## Al6 As5 P1 [Pm, no. 6], -3% (001) biaxial strain
GFN1-xTB (tight binding) results
volume: 20.7 Å³/atom

## α-elemental tantalum
DFT-PBE results
volume: 18.2 Å³/atom
expt.: volume 18.06 Å³/atom (diffraction)

## CoRu3Si4 [Pm], at 8 GPa
DFT-PBE results
volume: 12.8 Å³/atom

## intermetallic Cu₇AuIn₄ [P6̄m2, no. 187], pressurized to 8 GPa
SevenNet-l3i5 (machine-learned potential) results
volume: 15.1 Å³/atom

## tin hafnium sulfide (Sn₂HfS₆) [P3̄m1, no. 164], -3% (0001) biaxial strain
PET-OMAD-S+D3(BJ) (machine-learned potential) results
volume: 20.0 Å³/atom

## intermetallic AgCuAl₃ [Cm, no. 8], +2.4% uniaxial strain parallel to [100]
PET-OMAD-S (machine-learned potential) results
volume: 15.1 Å³/atom

## HgTe [F-43m]
PET-OMat-S (machine-learned potential) results
volume: 37.1 Å³/atom
expt.: volume 34.01 Å³/atom (diffraction)

## BaAl2ZrO6 [R32], at 4 GPa
rigid-ion Morse (force field) results
volume: 10.7 Å³/atom

## strontium hafnium oxide [R3m, no. 160]
DFT-PBEsol results
remark: doubtful
volume: 13.7 Å³/atom

## As1 Nb3 P2 [Cm, no. 8], Cm-ordered, unlike-pair fraction 25%
DFT-PBEsol results
volume: 16.1 Å³/atom

## Ge2 Hf1 O8 Si1 [Pmmm, no. 47], pressurized to 7.5 GPa
DFT-PBEsol results
volume: 9.6 Å³/atom

## Mo1 S2 Sn1 Te2 [P6̄m2, no. 187], pressurized to 6 GPa
rev-vdW-DF2 results
volume: 21.3 Å³/atom

## O6 Sb1 Sr2 Y1 [Fm3̄m, no. 225]
DFT-r2SCAN results
volume: 14.4 Å³/atom

## thulium cobalt silicide (TmCoSi) [Pnma, no. 62]
DFT-PBE results
volume: 16.2 Å³/atom

## Ba2 S6 Sb1 Sc1 [Fm3̄m, no. 225]
PET-OMAD-S (machine-learned potential) results
volume: 24.3 Å³/atom

## titanium chromium nitride (TiCrN₂) [P4/mmm, no. 123], +1.2% (110) biaxial strain
DFT-PBEsol results
volume: 9.1 Å³/atom

## Ga2Al2N3P [Pm]
DFT-PBEsol results
volume: 12.9 Å³/atom

## Pb2TiHfO6 [Amm2], at 3 GPa
MACE-MPA-0+D3(BJ) (machine-learned potential) results
volume: 13.2 Å³/atom

## zirconium(IV) carbide [P6₃/mmc, no. 194], pressurized to 15 GPa
r²SCAN+rVV10+SOC results
volume: 12.2 Å³/atom
expt.: ZrC (Fm-3m) at ambient pressure: volume 12.98 Å³/atom (298 K, diffraction)

## intermetallic AgIn [P6̄m2, no. 187]
PBE+D3(BJ) results
volume: 20.1 Å³/atom

## Ti5C2N3 [I4/mmm]
DFT-PBE results
volume: 9.8 Å³/atom

## F2 Hf1 N2 Ti1 [P4̄m2, no. 115]
rVV10 results
volume: 11.0 Å³/atom

## intermetallic LiIn [Fd3̄m, no. 227]
PET-OMat-S (machine-learned potential) results
volume: 20.5 Å³/atom
expt.: volume 19.53 Å³/atom (diffraction)

## cadmium vanadium oxide (CdVO₃) [Cmmm, no. 65]
LDA+U results
volume: 15.5 Å³/atom
expt.: CdVO3 (Pnma): volume 13.39 Å³/atom (diffraction)